Within HSE06+D3, Sn₃S₂Se₄ (space group #164) (+1.5% isotropic strain within the (0001) plane) (remark: without LO-TO splitting) is found to have an ω_max(Γ) of 325 cm^-1.

Within WC, Ni₂AuSi (space group #123) (lattice fixed to that of Ni₂AuGa) (remark: doubtful) is found to have a D(E) averaged from about 0.2 eV below to about 0.2 eV above EF of 0.792 states/eV per atom and a max. atomic spin moment ms of 0.000 μB.

Within r²SCAN, LaZrCo₂Pb₂ (space group #164) is found to have a formation energy from the elements of -0.27 eV atom⁻¹.

Within BLYP, BaSr₂Ga (space group #123) is found to have a formation energy from the elements of -0.21 eV atom⁻¹.

SrSn₄Se₂S₃ (space group #71) was studied in HISS, where its calculated band gap equals 0.58 eV.

Experimentally, BN (hexagonal (h-BN), P63/mmc) has a smallest direct gap of 6.45 eV (film, doped, 300 K, photocurrent excitation spectroscopy). Within HSE, c-BN (+1.6% isotropic strain within the (110) plane) is found to have a calculated direct gap Eg,dir of 10.02 eV.

CdZn₂S₃ (space group #119) (+0.75% isotropic strain within the (001) plane) was studied in PBE0, where its calculated direct gap Eg,dir equals 3.436 eV.

Ba2InTaO6 (space group Fm-3m) was studied in r²SCAN, where its formation energy from the elements equals -2.98 eV atom⁻¹.

AgSn₂Bi₃ (space group #9) was studied in GGA-PBEsol, where its density equals 7.368 g cm⁻³, its avg. NN distance rNN equals 2.810 angstrom, its lattice parameter a equals 8.040 angstrom, its lattice parameter b equals 14.20 angstrom, its cell length c equals 8.135 angstrom and its angle between the a and c axes of the conventional cell equals 109.3 degrees.

Within DFT-LDA, TiSTe (space group #187) (at 3 GPa) is found to have a D(E) averaged from about 0.2 eV below to about 0.2 eV above EF of 0.878 states/eV per atom, a max. atomic spin moment ms of 0.000 μB and a DOS spin polarization near EF of 5.75 %.

In2ScAlO6 (space group R-3) was studied in GGA-PBEsol, where its calculated band gap equals 2.39 eV.

Within RPA@PBEsol, Zr2Sn (space group I4/mmm) (remark: doubtful: it includes the strain energy of another functional's geometry) is found to have a formation energy from the elements of -0.51 eV atom⁻¹.

Within PBEsol+DMFT, delafossite CuAlO₂ (space group #166) (+1.5% isotropic strain within the (10-10) plane) is found to have a largest long-lived d-shell local moment in the paramagnetic state of 0.006 μB and a largest instantaneous d-shell magnetic moment of 0.354 μB.

Within GGA-PBEsol, Y3Al (space group Pm-3m) is found to have a formation energy from the elements of -0.20 eV atom⁻¹.

As measured, Sn (β-Sn, I41/amd) has a highest zone-centre phonon of 126.6 cm⁻¹ (Γ5 mode, zero-pressure value of fit to pressure data, Raman spectroscopy). beta-Sn (-1% isotropic strain within the (110) plane) was studied in GGA-PBEsol (remark: without LO-TO splitting), where its ω_max(Γ) equals 134 cm^-1.

LiBeP (space group #194) was studied in GGA-PBEsol, where its formation energy from the elements equals -0.54 eV atom⁻¹.

Within SOGGA11-X, Li₃PS₄ (space group #217) is found to have a calculated band gap of 4.95 eV.

BaSrAlNbO₆ (space group #216) was studied in GGA-PBEsol (remark: doubtful: two programs disagree under PBEsol), where its κl,avg (300 K) equals 7.004 W/(m K) and its isotopically pure lattice thermal conductivity κ_pure at 300 K, averaged over x, y and z equals 7.019 W/(m K).

Within DFT-LDA, CsSbCl₆ (space group #148) (+1.2% isotropic strain within the (0001) plane) is found to have a strain-induced change in total energy of 1.005 meV/atom and an average of the two in-plane principal stresses (tension taken as positive) of 0.482 GPa.

Within r2SCAN+D3(BJ)-ATM, LiS (space group #2) is found to have a calculated band gap of 1.92 eV.

Within TASK, Cd2MgSe2Te (space group Immm) (remark: doubtful: the gap is so narrow that the bands may be crossed or inverted) is found to have a calculated direct gap Eg,dir of 0.298 eV.

In the lab, PbSe (Fm-3m) shows a Poisson's ratio of 0.291 (isotropic average of measured elastic constants), a transverse speed of sound of 1750 m/s (300 K, ultrasonic pulse-echo) and a Debye temperature of 144 K. In the lab, PbSe (NaCl type, Fm-3m) shows a longitudinal speed of sound of 3220 m/s, or 3.22 km/s. Within GGA-PBEsol, PbSe (space group #194) is found to have an elastic stiffness c44 of 39.94 GPa, a ν_VRH of 0.301, a longitudinal sound velocity vl (polycrystalline) of 3.177 km/s, a vt (polycrystal) of 1.694 km/s and a ΘD (elastic) of 183.9 K.

Within r²SCAN, BeCd₂Zn₅S₈ (space group #160) is found to have a directional harmonic mean hole mass ⟨1/mh*⟩⁻¹ of 0.578 m₀.

RuRhPtAl₃ (space group #38) (-3% isotropic strain within the (001) plane) was studied in GGA-PBEsol, where its D(E) averaged from about 0.2 eV below to about 0.2 eV above EF equals 0.203 states/eV per atom, its strain-induced change in total energy equals 31.83 meV/atom and its average of the two in-plane principal stresses (tension taken as positive) equals -13.45 GPa.

Ga₂AlNP₂ (space group #44) (-1% isotropic strain within the (001) plane) was studied in SCAN, where its calculated direct gap Eg,dir equals 0.585 eV.

Within vdW-DF2, LuCuOTe (space group #129) is found to have an electron band mass of 0.15 m₀.

Within DD-RSH-CAM+SOC, Au₂HgSiS₂Se₂ (space group #5) is found to have a calculated direct gap Eg,dir of 2.558 eV.

Within SevenNet-0 (machine-learned potential), NbZr2TiN2 (space group Amm2) is found to have a lowest optical phonon frequency at Γ (imaginary shown as negative) of -39.00 cm^-1.

NbAu3 (space group P63/mmc) (on the lattice of NbPd3) was studied in GGA-PBEsol, where its D(E) averaged from about 0.2 eV below to about 0.2 eV above EF equals 1.056 states/eV per atom.

Within HSEsol, Hf3Au6Zn2Ga (space group Immm) is found to have an atomic volume of 17.2 Å^3/atom.

VSiSb (space group P4/nmm) was studied in PET-MAD-S 1.6 (machine-learned potential), where its lowest optical phonon frequency at Γ (imaginary shown as negative) equals 127.3 cm^-1.

stannite Cu₂HgSnS₄ (+1.5% isotropic strain within the (001) plane) was studied in BEEF-vdW (remark: without LO-TO splitting), where its ω_max(Γ) equals 311 cm^-1.